First-principles data

DFT-PBEsol predicts that InGa$_3$O$_6$ (space group Cm) (at 9 GPa) (remark: doubtful) has a hole mass (harmonic mean over directions) of 0.869 m_e. DFT-PBE gives RbYHf$_2$O$_6$ (space group P4/mmm) (remark: doubtful) a hole mass (harmonic mean over directions) of 1.281 m_e. PBE+D3(BJ) gives VPt$_2$Se$_6$ (space group C2/m) (-1.5% biaxial strain in the (001) plane) a volume of 20 Å³/atom. MS2 gives a sheet of ZnH$_2$O$_2$ an electron affinity of 1.4 eV. DFT-PBE predicts that Mn$_3$Fe$_3$Ge$_2$ (space group P$\bar{6}$m2) has a density of states within about 0.2 eV of the Fermi level of 0.751 states/eV per atom, a spin polarisation near the Fermi level of 19.74 % and a largest spin moment on one atom of 1.880 μB. SCAN gives Ga$_3$SbB$_2$N$_6$ (space group P3m1) (remark: doubtful: it includes the strain energy of another functional's geometry) an energy of formation of 0.3 eV/atom. PET-MAD-S 1.6 (machine-learned potential) predicts that W5Ge3 (space group P63/mcm) (+0.75% biaxial strain in the (0001) plane) has an energy relative to the unstrained cell of 2.440 meV/atom and a mean in-plane stress, positive in tension of 3.414 GPa. BLYP predicts that Li4Na2HgPb (space group P4/mmm) (-0.8% biaxial strain in the (001) plane) has a density of states within about 0.2 eV of the Fermi level of 0.453 states/eV per atom, an energy relative to the unstrained cell of 0.358 meV/atom and a mean in-plane stress, positive in tension of -0.272 GPa. DFT-r2SCAN gives In$_2$GaAlO$_6$ (space group R3) a hole mass (harmonic mean over directions) of 1.642 m_e. DFT-PBE gives RhCo4Ni (space group P3m1) (at 2 GPa) a density of states within about 0.2 eV of the Fermi level of 1.195 states/eV per atom, a spin polarisation near the Fermi level of -49.36 % and a largest spin moment on one atom of 1.714 μB. DFT-r2SCAN predicts that a sheet of GeO has an ionization energy of 5.9 eV. DFT-PBE predicts that Sn$_3$SiC$_4$ (space group P$\bar{4}$3m) (-1.2% biaxial strain in the (001) plane) has an energy relative to the unstrained cell of 3.382 meV/atom and a mean in-plane stress, positive in tension of -3.111 GPa. Experimentally, FeCr2S4 (Fd-3m) has a saturation moment per atom of 0.2686 μB (normal spinel, single crystal, 4.2 K, SQUID magnetometry). vdW-DF-cx gives spinel FeCr2S4 (space group Fd-3m) a net moment of 0.3 μB/atom. MACE-MPA-0 (machine-learned potential) gives Al$_4$PAs$_3$ (space group Pmm2) an elastic Debye temperature of 395.1 K. PET-OMat-S (machine-learned potential) gives Mn$_6$FeCu (space group Pm$\bar{3}$) a lowest optical phonon at the zone centre (negative if imaginary) of 140.6 cm⁻¹. When GaAl3O6 (alloy, R-3c) is measured, the band gap is 7.88 eV (film, XPS energy-loss onset). PW91 gives GaAl3O6 (space group R3) a theoretical band gap of 4.9 eV. DFT (LDA) predicts that spinel Y2CdS4 (space group Fd-3m) (-3% biaxial strain in the (001) plane) has a theoretical smallest direct gap of 0.762 eV. DFT-PBE predicts that NbP (space group I4$_1$md) (-1.5% biaxial strain in the (110) plane) has a strain normal to the (110) plane of 0.668 %. DFT-PBEsol predicts that Ba$_2$Co$_2$OS$_2$F$_2$ (space group I4/mmm) has a theoretical band gap of 0.0 eV. DFT-PBE predicts that AuZn2Ga2 (space group Ccc2) (-1.5% biaxial strain in the (010) plane) has a lattice constant a of 5.075 Å, a lattice constant b of 12.28 Å, a lattice constant c of 5.737 Å, a density of 8.678 g/cm³, a mean distance to the nearest neighbour of 2.644 Å and a shortest distance from Zn to its first shell of neighbours of 2.631 Å. DFT-r2SCAN gives SrPbP (space group P$\bar{6}$m2) (at 2 GPa) a theoretical band gap of 0.0 eV. In experiments on AlN (P63mc) at ambient pressure, the volume is 10.43 Å³/atom (diffraction). DFT-r2SCAN gives B1 AlN (at 3 GPa) a volume of 8 Å³/atom. LDA (VWN) predicts that WMoIrPt (space group Pmm2) (+2% uniaxial strain along [001]) has a density of states within about 0.2 eV of the Fermi level of 0.521 states/eV per atom and a mean Fermi velocity of 5.299 10⁵ m/s. DFT-r2SCAN predicts that Li2NiO2F (space group C2/m) has a net moment of 0.2 μB/atom. As measured, unstrained PbF2 (fluorite, Fm-3m) has a density of 7.79 g/cm³ (300 K, X-ray density). DFT-PBE gives β-PbF$_2$ (-2.4% biaxial strain in the (001) plane) a density of 7.762 g/cm³, a mean distance to the nearest neighbour of 2.574 Å, a shortest distance from Pb to its first shell of neighbours of 2.574 Å, a longest distance from Pb to its first shell of neighbours of 2.574 Å and a strain normal to the (001) plane of 2.357 %. DFT-PBEsol gives NaLiTa$_2$O$_6$ (space group R32) an energy of formation of -2.7 eV/atom. DFT-r2SCAN gives In$_3$PAs$_2$ (space group C2) (C2 order with 56% unlike pairs) a density of 5.278 g/cm³, a mean distance to the nearest neighbour of 2.592 Å, a lattice constant a of 13.51 Å, a lattice constant b of 6.035 Å, a lattice constant c of 8.548 Å and a β of the conventional cell of 108.5 °. WC predicts that MoRuN$_2$ (space group P6$_3$/mmc) has a theoretical band gap of 0.0 eV. DFT (LDA) predicts that a sheet of TaS$_2$ has an energy of formation of -1.3 eV/atom. DFT-PBEsol predicts that In$_3$GaTe$_4$ (space group I$\bar{4}$2m) has an energy of formation of -0.3 eV/atom. DFT-PBEsol predicts that Sr$_4$RuIrO$_8$ (space group C2/m) has a net moment of 0.1 μB/atom. DFT-r2SCAN gives Ca$_3$ZnO$_4$ (space group Pm$\bar{3}$m) an energy of formation of -2.7 eV/atom.